formula, space group, case, method, remark, result, experiment
AgCu2Bi4, R-3m, at 1.5 GPa, HSE, -, cell volume per atom 24.2 Å3/atom, -
CsNa₂As, Pmmn, -, AM05, -, min. optical phonon freq. at Γ (imag. as negative) 41.29 cm⁻¹, -
MgTaPt₆, P4/mmm, -, GGA-PBEsol, -, ΔEf -0.73 eV/atom, -
Ti₂PtNiSi₂, R3m, -, r²SCAN, -, cell volume per atom 15.6 Å3/atom, -
C₆H₁₅N₃O₇, P2₁, -, HSE06+D3(BJ), without LO-TO splitting, highest Γ-point phonon frequency 3459 cm⁻¹, -
V₅Al₄, I4/mmm, -, optB88-vdW, doubtful: it includes the strain energy of another functional's geometry, ΔEf -0.16 eV/atom, -
In₄NAs₃, Pmm2, "biaxial ε∥ = +1.5%, (001) plane", AM05, -, average DOS within approximately ±0.2 eV of the Fermi level 0.036 states/eV per atom, -
BaAg₂SnSe₄, I4̄2m, -, r²SCAN, -, ΔEf -0.86 eV/atom, -
Mg₅Ag₆Cd, Immm, -, GGA-PBEsol, -, cell volume per atom 17.7 Å3/atom, -
AsBi₃Se₂Te₄, Imm2, -, r²SCAN, -, cell volume per atom 30.5 Å3/atom, -
Bi2O2Se, I4/mmm, +0.75% uniaxial strain along [100], r²SCAN, doubtful: the result may have an error that comes from the set-up or the analysis, electron band mass 0.18 m_e, "unstrained Bi2O2Se (body-centred tetragonal, I4/mmm): electron mass 0.14 m_e (single crystal, in the basal plane, 10 K, ARPES)"
HfSn₂S₄Se₂, P3̄m1, -, HSEsol, -, theoretical band-gap energy 1.45 eV, -
TeS₂ (tellurium disulfide), P3̄m1, -, HSE06+D3(BJ), -, theoretical smallest valence-to-conduction band gap at the same k-point 0.708 eV; total-energy difference E − E_P212121 -51.35 meV/atom, -
AuCuFe₂O₄, P6̄m2, "biaxial ε∥ = -1.2%, (0001) plane", GGA-PBEsol, doubtful: it relaxed to a cell whose proportions differ from the given one's by over 8%, net spin moment 0.26 μ_B/atom, -
bcc tungsten, -, -, GFN1-xTB (tight binding), -, cell volume per atom 17.1 Å3/atom, "volume 15.85 Å³/atom (298 K, diffraction)"
Ti₂TaCr, P4/mmm, -, MACE-MPA-0 (machine-learned potential), -, min. optical phonon freq. at Γ (imag. as negative) 79.56 cm⁻¹, -
fergusonite yttrium niobate, -, -, HSE, -, theoretical band-gap energy 5.23 eV, "band gap 4.1 eV (powder, absorption edge and luminescence excitation)"
AgI3, R-3m, at 4.5 GPa, GFN1-xTB (tight binding), -, cell volume per atom 33.3 Å3/atom, -
SrHfSe₃ (strontium hafnium selenide), Cmcm, -, HSE, -, theoretical band-gap energy 1.13 eV, -
Sr₂AuAl, Amm2, -, r²SCAN, -, "speed of sound (shear waves, polycrystal) 1.543 km s⁻¹; Debye temperature from elastic constants 162.9 K", -
Pb₂CoTeO₆, R3̄, +1.2% strain applied along the [0001] axis, HSE, -, cell volume per atom 12.9 Å3/atom, unstrained Pb2CoTeO6 (Fm-3m): volume 12.82 Å³/atom (diffraction)
Mn₅CoZn₄, P4/mmm, -, r²SCAN, -, incompressibility 102 GPa, -
Y₂PdZn, P4/mmm, -, GGA-PBEsol, -, Debye temperature from elastic constants 273.5 K, -
Hf₄SnSe₅Te₅, P3m1, -, r²SCAN+rVV10, -, density 7.277 g/cm³; mean nearest-neighbor separation 2.766 Å; cell parameter a 3.877 Å; c lattice constant 32.70 Å; ⟨d⟩ from the Sn site to its 6 NNs 2.816 Å, -
C₁₄H₁₀N₄S₄, C2/m, -2.4% strain applied along the [001] axis, r²SCAN+D3(BJ), -, average DOS within approximately ±0.4 eV of the Fermi level 0.168 states/eV per atom; energy difference ΔE with respect to the unstrained lattice 1.106 meV/atom; uniaxial stress (tension positive) -1.585 GPa, -
AuGaCl₄, I4̄, -, GGA-PBEsol, -, ΔEf -0.75 eV/atom, -
CS₂ (carbon disulphide), Cmce, pressure: 4 GPa, HSE12s, -, theoretical band-gap energy 3.16 eV, -
SnWS₂Se₂, C2/m, -, HSE, doubtful: it includes the strain energy of another functional's geometry, ΔEf -0.31 eV/atom, -
La₂DyAg, I4/mmm, -, r²SCAN, -, ΔEf -0.11 eV/atom, -
Mo₂Ru₅, R3̄m, -, GGA-PBEsol, -, average DOS within approximately ±0.2 eV of the Fermi level 1.134 states/eV per atom; GH 154.6 GPa; Young's modulus (Voigt–Reuss–Hill average) 398.6 GPa; elastic tensor component C11 541.6 GPa; elastic tensor component C12 214.9 GPa; elastic tensor component C13 182.2 GPa, -
K₂NbVS₄, P6̄m2, -, GGA-PBEsol, doubtful: the gap is so narrow that the bands may be inverted, electron band mass 0.88 m_e, -
USi₃ (uranium trisilicide), Pm3̄m, -, r²SCAN, -, theoretical band-gap energy 0.00 eV, "band gap 0 eV (cubic, metallic, no gap)"